DFT results

Calculations on AgCuBr₂ (space group R3m) (+1.5% uniaxial strain parallel to [0001]) with revPBE yield a V/N of 29.1 Å^3/atom. With PBE, we obtain for a sheet of BiAsSe2Te (+1% biaxial strain in its plane) (remark: doubtful) a harmonic mean of the directional hole effective masses of 0.771 mₑ. Calculations on zinc-blende BeSe (space group F-43m) with revPBE yield a V/N of 17.5 Å^3/atom. Calculations on Pb₃ZrTi₂O₉ (space group Pmm2) ((001) biaxial strain, ε = +1%) with r2SCAN yield a lattice constant a of 4.019 Å, a b lattice parameter of 11.95 Å, a unit-cell edge length c of 4.242 Å, a ρ of 7.764 g/cm3, an average nearest-neighbour interatomic distance of 2.030 Å and a shortest Ti–neighbor distance in the first coordination shell of 1.764 Å. With optB86b-vdW, we obtain for TiTaNb₂N₄ (space group P4/mmm) (external pressure of 3 GPa) a N(E) within ~0.2 eV of E_F of 0.471 states/eV per atom. With PET-OMat-S (machine-learned potential), we obtain for InBAsSb (space group R3m) a lowest optical-branch frequency at the BZ center (negative for an imaginary mode) of 24.52 1/cm. With PBE0@PBE, we obtain for ordered KNaSi₀.₂₅Ge₀.₇₅As₂ (space group C2) ((001) biaxial strain, ε = -1.2%) a calculated energy gap of 2.07 eV. With PBEsol, we obtain for cubic BaTiO₃ (space group Pm3̄m) (external pressure of 4 GPa) (remark: doubtful) a C11 of 351.5 GPa. Measurements on BaTiO3 (cubic, Pm-3m) at ambient pressure find a C11 of 214 GPa. Calculations on Ta₂CN (space group Imm2) (ordered Imm2 structure with 62% unlike-atom pairs) with MACE-MPA-0 (machine-learned potential) yield a V/N of 11.3 Å^3/atom. With PBE, we obtain for Ta₃S₂ (space group Aem2) ((100) biaxial strain, ε = -1.5%) a lattice constant a of 7.585 Å, a b lattice parameter of 17.13 Å, a unit-cell edge length c of 5.562 Å, a ρ of 11.16 g/cm3, an average nearest-neighbour interatomic distance of 2.477 Å and a shortest S–neighbor distance in the first coordination shell of 2.432 Å. As measured, Ta3S2 (Aem2) has a = 7.478, b = 17.222, c = 5.605 Å (diffraction, on the paper's own axes). Calculations on K₂LiBiCl₆ (space group P4/mmm) with revPBE yield an effective mass of electrons of 0.21 mₑ. With PBEsol, we obtain for Cd₂MnS₃ (space group Imm2) (+0.75% uniaxial strain parallel to [010]) a V/N of 23.3 Å^3/atom.